Computed values

We ran LDA on Mo1 S2 Te2 W1 (P-6m2, no. 187) and found that its B_0 is 54 GPa. We ran Stillinger-Weber (force field) on Cd2 S1 Te1 (P3m1, no. 156) and found that its B_0 is 49 GPa. We ran r2SCAN+D4 on barium disulfide (C2/c, no. 15) and found that its B_0 is 39 GPa. When silver(II) oxide (P4_2/mmc, no. 131) is calculated with RPBE, the B_0 is 88 GPa. When W6GaAl intermetallic (Pm-3, no. 200) is calculated with MACE-MPA-0 (machine-learned potential), the B_0 is 289 GPa. When zinc-blende CdS (F-43m) is calculated with LDA, the B_0 is 70 GPa. As measured, CdS (hexagonal, P63mc) has a bulk modulus of 61.4 GPa (single crystal, 293 K, Reuss value from single-crystal elastic constants). We ran SevenNet-l3i5+D3(BJ) (machine-learned potential) on Hf2Zr3O10 (R-3m) and found that its B_0 is 243 GPa. When C1 N1 V1 W1 (P2/m, no. 10) is calculated with PET-OMat-S (machine-learned potential), the B_0 is 338 GPa. When Ni (Fm-3m) is calculated with LDA, the B_0 is 259 GPa. Experimentally, it has a bulk modulus of 186 GPa. We ran PBE+D3 on chalcopyrite zinc germanium arsenide and found that its B_0 is 70 GPa. When lithium tantalum niobium oxide (Li2TaNbO6) (P4/m, no. 83) is calculated with GGA-PBE, the B_0 is 147 GPa. We ran MACE-MPA-0 (machine-learned potential) on FeIr6Co intermetallic (P4/mmm, no. 123) (remark: not the ground state) and found that its B_0 is 326 GPa. When Ge1 I1 Sc1 Se2 (I-4m2, no. 119) is calculated with GGA-PBEsol, the B_0 is 44 GPa. When fcc ruthenium is calculated with LDA, the B_0 is 363 GPa. Experiment gives Ru (P63/mmc) a bulk modulus of 321 GPa. When beryllium zinc sulfide (BeZn4S5) (I-4m2, no. 119) is calculated with PET-OMAD-S (machine-learned potential), the B_0 is 79 GPa. When Sn2SSe (R-3m) is calculated with PET-MAD-S 1.6 (machine-learned potential), the B_0 is 52 GPa. We ran EAM (force field) on TaW3 (Cmmm) and found that its B_0 is 277 GPa. We ran Stillinger-Weber (force field) on HgZn7SeTe7 (Pm) and found that its B_0 is 57 GPa. When lead iron oxide (PbFeO2) (P4/mmm, no. 123) is calculated with SevenNet-l3i5 (machine-learned potential) (remark: doubtful: it relaxed to a cell whose proportions differ from the given one's by over 8%), the B_0 is 120 GPa. When Ge1 Pb1 Se6 Sn4 (C2/m, no. 12) is calculated with PET-OMAD-S (machine-learned potential), the B_0 is 54 GPa. When potassium sodium magnesium arsenide (KNaMg2As2) (P4mm, no. 99) is calculated with PET-OMAD-S (machine-learned potential), the B_0 is 30 GPa. We ran PET-OMat-S (machine-learned potential) on hafnium tin nitride (HfSn2N4) (Pm, no. 6) and found that its B_0 is 91 GPa. We ran MACE-MPA-0 (machine-learned potential) on Li3 Se2 Ta1 Te2 (Cc, no. 9) and found that its B_0 is 13 GPa. We ran PET-OMAD-S (machine-learned potential) on rock-salt lanthanum phosphide and found that its B_0 is 68 GPa. Experiment gives LaP (Fm-3m) a bulk modulus of 67 GPa.